Calculations on orthorhombic GeS (Pnma) (+2% uniaxial strain along [001], other dimensions held) with DFT (LDA) yield a hole effective mass (harmonic mean over directions) of 0.364 m0. Measurements on unstrained GeS (orthorhombic layered, Pnma) find a hole mass of 1.59 m_e (along b, 77 K, ARPES).
Calculations on pyrophanite (MnTiO3) (R-3, No. 148) (-1% uniaxial strain along [0001]) with SCAN yield a hole effective mass (harmonic mean over directions) of 2.628 m0 and a largest on-site spin moment of 4.401 μ_B. Experimentally, unstrained MnTiO3 (R-3) has an ordered moment of 4.529 μB (for Mn, 5 K, neutron powder diffraction).